orthorhombic BaSi2 (Pnma), As substituting for Si (site 3 of 3), 1 in 16
functional: PBE
substitution energy: -0.20 eV

wurtzite gallium nitride, (10-10) surface, thickness t = 5.6 Å
functional: HSE06@PBE
calculated smallest direct gap: 3.075 eV
measured: bulk GaN (P63mc): band gap = 3.44 eV (direct)

Mo1 O8 Pb2 W1 (I-4, No. 82), H_i[0] center, periodic cell with 24 atoms
functional: HSE06@PBE
remark: doubtful
calculated widest gap near the Fermi level: 1.882 eV

Br1 I1 Ni1 (R3m, No. 160), Cl_I center, on 1 of 8 sublattice sites
functional: PBE+D3(BJ)
remark: doubtful
net spin moment of the cell: 0.006 μB

Cd2 Te3 Zn1 (Imm2, No. 44), (100) surface, thickness t = 6.7 Å
functional: PBEsol
electron affinity: 3.65 eV

Ag1 Li1 Nb1 O6 Ta1 (R3, No. 146)
functional: MACE-MPA-0 (machine-learned potential)
volume: 12.0 Å³/atom

aluminum nitride (AlN) (F-43m, No. 216), (110) surface, thickness t = 6.2 Å
functional: HSE06@PBE
calculated band gap: 3.71 eV
measured: bulk AlN (zinc blende, F-43m): band gap = 5.34 eV (indirect)

HgZn5S3Se3 (P3m1), P substituting for S (next to 3 Hg and 1 Zn), 1 in 9
functional: PBE
lattice constant a: 4.006 Å
lattice constant c: 19.80 Å
mean distance from the doped site to its 4 nearest neighbours: 2.421 Å
change in volume per atom: -0.121 %

As2 S6 Zr1 (P4_2/m, No. 84)
functional: PET-OMAD-S (machine-learned potential)
shear modulus (Hill average): 7.67 GPa
Young's modulus (Hill average): 19.56 GPa
elastic constant C11: 24.90 GPa
elastic constant C12: -0.46 GPa
elastic constant C13: 6.84 GPa
elastic constant C33: 78.40 GPa

LiRh2As (Fm-3m), (110) surface, 8.3 Å film
functional: r2SCAN
surface energy: 1.10 J/m2

TiV3O8 (Cm), neutral V vacancy (11-fold site), 36-atom cell, from the pure elements
functional: r2SCAN
remark: doubtful: it includes the strain energy of another functional's geometry
defect formation energy: 6.34 eV

N2 Sr2 Zn1 (Fmmm, No. 69)
functional: r2SCAN
volume: 19.1 Å³/atom
measured: N2 Sr2 Zn1 (I4/mmm): volume = 19.24 Å³/atom (diffraction)

In3 Y1, (111) thin film, thickness ≈ 10 Å, Mg substituted for the outermost In
functional: WC
remark: doubtful
density of states within about 0.2 eV of the Fermi level: 0.784 states/eV per atom

Mn1 Se2 Zn1 (R3m, No. 160), V_Se[0] center (next to 3 Mn and 1 Zn), periodic cell with 28 atoms
functional: PBEsol
remark: not the ground state
calculated widest gap near the Fermi level: 0.346 eV
calculated gap between filled and empty levels: 0.346 eV

Nb1 O4 V1 (Cmmm, No. 65)
functional: MACE-MPA-0 (machine-learned potential)
volume: 11.6 Å³/atom

strontiofluorite (strontium fluoride), (111) surface, thickness t = 16.9 Å
functional: PBE
ionization energy: 7.68 eV
measured: SrF2 (Fm-3m): ionisation energy = 10.96 eV (printed as work function, Fermi energy plus half the gap)

Al12 As2 P9 Sb1 (Cm, No. 8)
functional: SevenNet-0 (machine-learned potential)
energy of formation: -0.57 eV/atom

As2 In3 Sb1 (Imm2, No. 44), (100) surface, thickness t = 8.9 Å
functional: PET-OMAD-S (machine-learned potential)
surface energy: 0.47 J/m2

Hg1 Se6 Zn5 (Pm, No. 6), Cl_Se center (site 3 of 6), dopant: Cl, 8.33%
functional: PBEsol
calculated widest gap near the Fermi level: 0.377 eV
calculated gap between filled and empty levels: 0.000 eV

Cd2 Mg1 S1 Se2 (P2_1, No. 4)
functional: MACE-MPA-0 (machine-learned potential)
bulk modulus: 44 GPa

Zn2PBr (P3m1), sheet, 3 layers
functional: PBE+D3(BJ)
cleavage energy: 0.33 J/m2

Au1 In2 (P4/nmm, No. 129), (100) surface, thickness t = 3.5 Å
functional: PBE
mean distance to the nearest neighbour: 2.765 Å
distance between the film's outermost nuclei: 3.898 Å
shortest distance between two atoms: 2.743 Å

Mo2 S8 Ta1 Ti1 (Pmm2, No. 25), S_Mo[0] center (site 1 of 2), supercell size: 24 atoms, reference: pure elements
functional: r2SCAN+D3(BJ)
defect formation energy: 4.45 eV

CSi3 (P3m1), (11-20) surface, 5.1 Å film
functional: PBEsol
density of states within about 0.2 eV of the Fermi level: 0.113 states/eV per atom

Cu2 Ge2 Sr1 (I4/mmm, No. 139), (100) surface, thickness t = 6.3 Å
functional: PBEsol
work function: 3.94 eV

Ge2 O8 Ru1 Ti1 (Imm2, No. 44)
functional: PBEsol
net moment: 0.13 μB/atom

Au (Im-3m), (110) surface, 6.9 Å film
functional: PW91
density of states within about 0.2 eV of the Fermi level: 0.296 states/eV per atom

nitratine (sodium nitrate) (R-3c, No. 167), V_N[0] center, supercell size: 30 atoms, reference: pure elements
functional: RPBE
remark: doubtful: it includes the strain energy of another functional's geometry
defect formation energy: 2.52 eV

silica (SiO2) (Imma, No. 74), V_O[0] center (site 1 of 3), 36-atom cell, O-rich growth conditions
functional: r2SCAN
remark: doubtful: it includes the strain energy of another functional's geometry
defect formation energy: 5.93 eV

Mg1 O6 Sn2 Zn1 (R3, No. 146), V_Zn[0] center, periodic cell with 40 atoms
functional: LDA
net spin moment of the cell: 2 μB
largest spin moment on one atom: 0.169 μB

Ba3 Bi4 Ca1 F4 S8, two-dimensional crystal
functional: r2SCAN
remark: doubtful: the cell and its end members may not have kept one structure
energy of mixing from CaBiS2F and BaBiS2F as such sheets: 9.140 meV/atom

Ba3 O10 Pb1 S2 (Cm, No. 8)
functional: PW91
remark: doubtful
hole mass (harmonic mean over directions): 2.622 m_e